rhombohedral boron carbide (R-3m) / HSEsol / bulk modulus: 244 GPa [measured: bulk modulus = 247 GPa]
lithium indium sulfide (LiInS2) (Pna2_1) / LAK / length of lattice vector a: 6.989 Å / b lattice parameter: 8.129 Å / unit-cell edge length c: 6.587 Å [measured: a = 6.874, b = 8.033, c = 6.462 Å (orthorhombic wurtzite-type (beta-NaFeO2 type), Pna21 setting, X-ray diffraction, on the paper's own axes)]
Rh2S3 (Pbcn) / vdW-DF-cx / E_form: -0.6 eV per atom [measured: formation enthalpy = -0.54 eV/atom (298 K, thermochemical tables)]
C2 Co1 Lu1 (Amm2) / optB88-vdW / E_form: -0.4 eV per atom
beta-Ti3Au (Pm-3n) / PET-OMATPES (a learned potential that was trained on r²SCAN), at its own relaxed structure and not DFT's / E_form: -0.4 eV per atom
rutile titania / r²SCAN0 / elastic stiffness constant C33: 569 GPa / elastic stiffness constant C44: 141 GPa / elastic stiffness constant C66: 258 GPa [measured: C33 = 484 GPa (rutile, single crystal, 293 K), C44 = 124.4 GPa (rutile, single crystal, 298 K, adiabatic), C66 = 188.6 GPa (rutile, single crystal)]
barium manganese fluoride (BaMnF4) (Cmc2_1) / r²SCAN+D3 / elastic stiffness constant C33: 67.9 GPa / elastic stiffness constant C44: 20.8 GPa / elastic stiffness constant C66: 24.2 GPa
rubidium metaborate (RbBO2) (R-3c) / PBE0 / length of lattice vector a: 13.195 Å / unit-cell edge length c: 7.922 Å [measured: a = 13.157, c = 7.743 Å (293 K)]
Mn1 Pd1 (Pm-3m) / vdW-DF2 / V/N: 16 Å^3/atom [measured: volume = 15.63 Å³/atom (diffraction)]
Ni1 Pr1 (Cmcm) / PET-OMat (a learned potential that was trained on PBE), at its own relaxed structure and not DFT's / V/N: 22 Å^3/atom [measured: volume = 22.06 Å³/atom (diffraction)]
InSb2Se4Br (C2/m), on the r2SCAN+rVV10 structure / DD-r²SCANH with spin-orbit coupling / calculated direct band gap: 1.66 eV [measured: band gap = 1.35 eV (UV-vis diffuse reflectance)]
B2 ScCu (Pm-3m) / rVV10 / V/N: 17 Å^3/atom [measured: volume = 17.26 Å³/atom (diffraction)]